Computed values

RbBrF2 (R-3m) was studied in HSE06, where its calculated band gap equals 4.5 eV.
Within HSE06, rock-salt niobium(IV) carbide (Fm-3m, no. 225) is found to have a density of states within about 0.2 eV of the Fermi energy of 0.291 states/eV per atom and an average Fermi velocity of 10.24 10⁵ m/s.
Within r2SCAN+rVV10, ZnPt5Fe2 (I4/mmm, no. 139) (no spin) is found to have a calculated band gap of 0.0 eV.
Within PET-OMAD-S (machine-learned potential), PtCs2TeO6 (P-3m1, no. 164) is found to have a lowest optical phonon frequency at Γ (imaginary shown as negative) of 32.65 cm-1.
Within HSE06+D3(BJ), ZnS2C2O6F6 (R-3, no. 148) is found to have a calculated smallest direct gap of 8.331 eV.
Within PBEsol, Ta5Fe (P4/mmm) (remark: without LO-TO splitting) is found to have an ω_max(Γ) of 230 cm-1.
Within r2SCAN, Pd6Fe2V (Fmmm, no. 69) (-3% uniaxial strain along [001], other dimensions held) (remark: doubtful) is found to have a density of states within about 0.2 eV of the Fermi energy of 0.658 states/eV per atom, a degree of spin polarisation around E_F of -51.41 %, a highest spin magnetic moment among all atomic sites of 3.317 Bohr magnetons, a strain energy per atom of 9.330 meV/atom and a σ (uniaxial, tension positive) of -7.089 GPa.
Within HSE06, GaFeV (I4mm, no. 107) is found to have a C13 of 158.7 GPa, a C33 of 266.7 GPa, a C44 of 40.23 GPa, a Voigt-Reuss-Hill Poisson ratio ν_VRH of 0.340, a longitudinal sound velocity v_l (polycrystalline) of 6.163 km/s and a transverse sound velocity v_t of the polycrystalline aggregate of 3.034 km/s.
V4Mo3Ni (P4/mmm) was studied in PBEsol, where its optical reflectance for 589 nm light equals 61.81 %, its real refractive index (589 nm) equals 3.531, its k at 589 nm equals 4.056, its real refractive index (193 nm) equals 0.721 and its k at 193 nm equals 2.686.
SeO4 (C2/c) was studied in PET-OMat-S+D3(BJ) (machine-learned potential) (remark: not the ground state), where its volume equals 16 Å3/atom.
Ni3Si4 (C2/m, no. 12) (+2.4% biaxial strain in the (010) plane) was studied in r2SCAN, where its volume equals 13 Å3/atom.
Within optPBE-vdW, MgNi2O3 (C2/m) (remark: doubtful: it includes the strain energy of another functional's geometry) is found to have a total energy with respect to the Immm-ordered phase of -58.28 meV/atom.
Within PET-OMat-S (machine-learned potential), TiPbZnMgO6 (R3, no. 146) (remark: without LO-TO splitting) is found to have an ω_max(Γ) of 651 cm-1.
Zn4S2SeTe (Fmm2) was studied in Stillinger-Weber (force field), where its volume equals 23 Å3/atom.
Within PET-MAD-S 1.6 (machine-learned potential), Sn6Cu5Au (C2/m, no. 12) is found to have an incompressibility of 84 GPa.
Ta2Cr3Ru (R-3m) was studied in PBEsol, where its density of states within about 0.2 eV of the Fermi energy equals 1.441 states/eV per atom.
Within TPSS, Pb3MgS2SeTe (I4mm, no. 107) (+1.6% uniaxial strain along [110]) is found to have a calculated smallest direct gap of 0.634 eV.
Within r2SCAN, AlGaMn2 (P4/mmm, no. 123) is found to have a density of states within about 0.2 eV of the Fermi energy of 0.537 states/eV per atom, an average Fermi velocity of 4.826 10⁵ m/s, a degree of spin polarisation around E_F of -45.67 % and a highest spin magnetic moment among all atomic sites of 3.375 Bohr magnetons.
Within mBEEF, wurtzite-derived β-copper gallium oxide (-2.4% uniaxial strain along [001], other dimensions held) is found to have a strong optical absorption onset E_onset at 10 μm⁻¹ of 2.303 eV, an optical reflectance for 589 nm light of 15.52 %, a real refractive index (589 nm) of 2.198, a k at 589 nm of 0.424, a real refractive index (193 nm) of 1.896 and a k at 193 nm of 0.655.
InHgAs (C2/m, no. 12) (-1.2% uniaxial strain along [001]) was studied in MGGAC, where its density of states within about 0.2 eV of the Fermi energy equals 0.324 states/eV per atom.
Within r2SCAN+D4, C2H6Hg2O6S2 (C2/c, no. 15) (at 3 GPa) is found to have a conduction-band effective mass of 0.66 m₀.
Ag5Pd4 (Immm, no. 71) was studied in r2SCAN, where its cell parameter a equals 2.855 Å, its unit-cell edge length b equals 8.536 Å, its unit-cell parameter c equals 11.90 Å, its ρ equals 11.05 g/cm³, its mean nearest-neighbor separation equals 2.805 Å and its distance from silver to the closest atom in its first coordination shell equals 2.796 Å.
Within PET-MAD-S 1.6 (machine-learned potential), Na2CsPO4 (I-42m, no. 121) is found to have a C44 of 11.53 GPa, a Voigt-Reuss-Hill Poisson ratio ν_VRH of 0.334, a longitudinal sound velocity v_l (polycrystalline) of 4.546 km/s, a transverse sound velocity v_t of the polycrystalline aggregate of 2.268 km/s and a Debye temperature from elastic constants of 303.8 K.
Within HSE06, TaTiLuO6 (P-31c, no. 163) (on the lattice of LaTiTaO6) is found to have a calculated smallest direct gap of 4.885 eV.
Pt5Pd3Nb (Imm2, no. 44) was studied in MACE-MPA-0 (machine-learned potential), where its volume equals 16 Å3/atom.
Within TM, Mn2PdFeN (P4/mmm, no. 123) (remark: doubtful) is found to have a heat of formation of -0.2 eV per atom.
Within r2SCAN, CuAgK2Te2 (P-6m2, no. 187) is found to have an incompressibility of 29 GPa.
Within LDA, Bi2O2Se (I4/mmm) (-1.5% uniaxial strain along [100]) is found to have a volume of 18 Å3/atom. As measured, unstrained Bi2O2Se (I4/mmm) has a volume of 18.49 Å³/atom (diffraction).
Sb3Al5PAs7 (R3m, no. 160) was studied in HSE06, where its calculated band gap equals 0.0 eV.
Within PBEsol, Ge3Si3N8 (R3, no. 146) (+1.5% biaxial strain in the (0001) plane, other dimensions held) is found to have a mean nearest-neighbor separation of 1.782 Å, a distance from nitrogen to the closest atom in its first coordination shell of 1.747 Å and a longest N–neighbour distance in the first coordination sphere of 1.875 Å.
NiCdO2 (Pmmm, no. 47) was studied in HSE06, where its net magnetic moment μ equals 0.0 μB/atom.
Within vdW-DF2, C10H10Br2CdN6O2 (P-1, no. 2) (on the lattice of C10H10Cl2CdN6O2) (remark: doubtful) is found to have a conduction-band effective mass of 3.69 m₀.